Calculated properties

According to r2SCAN+U, tetragonal SrCuFeO3 [P4/nmm, no. 129] has a volume of 13 Å³/atom.
According to r2SCAN+rVV10, CuCF$_{6}$ [P2$_{1}$] has a largest atomic moment of 0.74 μB, a magnetisation of 0.00 T and a lead of parallel spins over the best other order of -15 meV per magnetic atom.
At the r2SCAN level, Sr$_{4}$CuO$_{5}$ [I-4] shows a magnetic moment of 0.0 μB/atom.
According to r2SCAN, calcite-type aluminum orthoborate has a bulk modulus of 227 GPa. In the lab, it shows a bulk modulus of 207.2 GPa (synchrotron powder XRD in a diamond anvil cell at room temperature).
According to r2SCAN+rVV10, LaHfSbO$_{5}$ [P4$_{2}$mc] (without spin polarization) has a density of 7.38 g/cm³ and a cohesive energy of 6.57 eV/atom.
According to r2SCAN, BaPt$_{5}$In$_{2}$ [Pnnm] has a formation energy of -0.7 eV/atom.
At the r2SCAN+rVV10 level, ZnScInSe$_{4}$ [I4/mcm] shows a volume of 23 Å³/atom.
According to r2SCAN+rVV10, In5As4P [P21] has a formation energy of -0.4 eV/atom.
At the r2SCAN level, YGe$_{3}$N$_{3}$ [P1] shows a density of 5.27 g/cm³, an energy above competing phases of 85 meV/atom and a cohesive energy of 4.86 eV/atom.
According to r2SCAN+rVV10, the (01-12) surface plane of Ge$_{6}$AsTe$_{6}$Br$_{3}$ [R3m] has a surface energy of 0.3 J/m2.
At the r2SCAN level, AuGeN [P6$_{3}$cm] shows a formation energy of 0.1 eV/atom.
According to r2SCAN+DMFT at 600 K with a fixed double counting, Li$_{5}$Hf$_{3}$Ti$_{4}$Te$_{14}$ [P-3m1] (double counting: fixed, bands: r2scan, kelvin: 600) has a magnetic ions' share of the states at the poorer edge of the gap by DMFT, taken as 0 if there is no gap or a wide band sets it of 0.00 %.